Calculated properties

When EuIrGe3 (I4mm) is measured, the saturation moment per atom is 1.4 μB (single crystal, in a saturating field, high-field magnetization). At the optB88-vdW level, EuIrGe3 (I4mm) (remark: in its own antiferromagnetic order) shows a net spin moment of 0.0 μB per atom.
According to BLYP, 1T-VSe2 (P-3m1) (remark: it relaxed far from the starting structure; the same as without the splitting, since it is a metal in BLYP) has a highest Γ phonon frequency (with NAC) of 281 cm⁻¹.